Calculated properties

- Cd7SSe2Te4 (Cm), neutral Cd vacancy (site 4 of 7), 28-atom cell: SCAN0 (remark: doubtful: the run may have ended in a false, metastable or unconverged electronic or spin state) calculated widest gap near the Fermi level 1.554 eV, net spin moment of the cell 0.499 μB, largest spin moment on one atom 0.168 μB
- powellite (MoCaO₄), Ni substituting for Mo, 1 in 4: HSE06 (remark: doubtful) calculated widest gap near the Fermi level 1.606 eV; vs experiment: undoped MoCaO4 (I41/a): band gap = 4.76 eV (single crystal, optical absorption edge)
- Zn₃SSe₂ (#156), neutral H interstitial, 36-atom cell: HSE06 calculated widest gap near the Fermi level 1.258 eV, calculated gap between filled and empty levels 0.975 eV, net spin moment of the cell 1 μB, largest spin moment on one atom 0.234 μB
- Cd₇STe₆ (#160), neutral vacant Te site (site 6 of 6), 42-atom cell: r2SCANh calculated widest gap near the Fermi level 1.517 eV, calculated gap between filled and empty levels 1.517 eV
- Hg₄Mg₂Se₃Te₃ (#1), neutral vacant Mg site (next to 3 Se and 1 Te), 36-atom cell: r²SCAN calculated widest gap near the Fermi level 0.261 eV, calculated gap between filled and empty levels 0.000 eV
- Hg₃Cs₂I₈ (#1): r²SCAN calculated widest gap near the Fermi level 2.127 eV, calculated gap between filled and empty levels 2.127 eV
- AuSr₂Sb (#225), neutral vacant Au site, 32-atom cell: HSE12s (remark: doubtful) calculated widest gap near the Fermi level 0.391 eV, net spin moment of the cell 1 μB
- CuAgCs₂O₄ (#38): r2SCAN+rVV10 calculated widest gap near the Fermi level 1.391 eV, calculated gap between filled and empty levels 1.391 eV
- cotunnite HfO2 (Pnma): DD-PBE0 calculated widest gap near the Fermi level 5.156 eV, calculated gap between filled and empty levels 5.156 eV; vs experiment: HfO2 (monoclinic, P21/c): band gap = 6.0 eV (approximate)
- VB2F8 (C2/m), neutral B interstitial, 33-atom cell: r2SCAN+D3(BJ) calculated widest gap near the Fermi level 1.638 eV, calculated gap between filled and empty levels 1.638 eV
- MnLi₂F₅ (#15), neutral vacant Li site, 32-atom cell: HSE06 calculated widest gap near the Fermi level 3.363 eV, calculated gap between filled and empty levels 3.363 eV, net spin moment of the cell 1 μB, largest spin moment on one atom 3.432 μB
- delafossite CuLaO₂, Lu substituting for La, 1 in 8: r²SCAN calculated widest gap near the Fermi level 2.656 eV, calculated gap between filled and empty levels 2.656 eV
- MnCrIn₂O₆ (#1): r²SCAN calculated widest gap near the Fermi level 0.523 eV, calculated gap between filled and empty levels 0.523 eV
- scheelite-type LuVO4 (I41/a): DD-r2SCANH calculated widest gap near the Fermi level 4.769 eV, calculated gap between filled and empty levels 4.769 eV; vs experiment: LuVO4 (I41/amd): band gap = 3.8 eV (single crystal)
- AlInCu₂O₄ (#12): r2SCAN+rVV10 calculated widest gap near the Fermi level 1.228 eV, calculated gap between filled and empty levels 1.228 eV
- Ag₃NO₃Se (#161), As substituting for N, 1 in 4: HSE06 calculated widest gap near the Fermi level 1.628 eV, calculated gap between filled and empty levels 1.628 eV